Simulation summary

formula	space group	method	average volume per atom [A^3/atom]	measured
211 MAX phase Ta<sub>2</sub>AlC	-	r²SCAN	14	-
monoclinic Li<sub>5</sub>Ag<sub>3</sub>Ti<sub>4</sub>O<sub>12</sub>	C2/m, #12	HSE06	10	-
rhombohedral Pt<sub>2</sub>IrTe<sub>4</sub>	R-3m, #166	r²SCAN+rVV10	23	-
triclinic Rb<sub>3</sub>BaYZrSb<sub>4</sub>	P1, #1	r²SCAN	44	-
rhombohedral CaHgPo<sub>2</sub>	R-3m, #166	r²SCAN+rVV10	33	-
tetragonal KAg<sub>2</sub>SbS<sub>4</sub>	I-42m, #121	r²SCAN	25	volume 25.01 Å³/atom (diffraction)
tetragonal LaCu<sub>2</sub>AlTe<sub>4</sub>	I-42m, #121	HSE06+D3	26	-
rhombohedral NaNiVO<sub>4</sub>	R-3, #148	r²SCAN	13	-
tetragonal AlP	P4<sub>2</sub>/mnm, #136	r²SCAN	22	-
Co7Pt6	R-3m	r²SCAN	13	-
monoclinic Pt<sub>2</sub>SnSb<sub>2</sub>Te	P2<sub>1</sub>, #4	r²SCAN+rVV10	23	-
CoNiH2	Pmma	r²SCAN	6	-
tetragonal CuAlTe<sub>2</sub>	P-4m2, #115	r²SCAN+rVV10	27	-
orthorhombic Ni<sub>3</sub>PtZn<sub>4</sub>	Pmmm, #47	r²SCAN	12	-
InS	P63/mmc	r²SCAN	28	InS (Pnnm): volume 23.29 Å³/atom (diffraction)
Mg4RhAu6Ga6	Im-3m	r²SCAN	17	-
Ta3Ge	Cmcm	GGA-PBEsol	17	-
hexagonal BaAlGe	P-6m2, #187	r²SCAN	28	-
α-NaVO<sub>3</sub>	C2/c, #15	r²SCAN	14	NaVO3 (Cc): volume 13.74 Å³/atom (diffraction)
monoclinic CaLu<sub>2</sub>O<sub>4</sub>	P2/m, #10	HSE06	15	CaLu2O4 (Pnma): volume 13.29 Å³/atom (diffraction)
Tl2SrTiSe4	P21212	r²SCAN+rVV10	29	-
monoclinic Cs<sub>2</sub>Cd<sub>5</sub>SnSe<sub>8</sub>	C2/c, #15	r²SCAN+rVV10	32	-
trigonal LiAl<sub>2</sub>C<sub>2</sub>	P-3m1, #164	GGA-PBEsol	11	-
Ba3FeMo2O9	P4mm	r²SCAN	13	-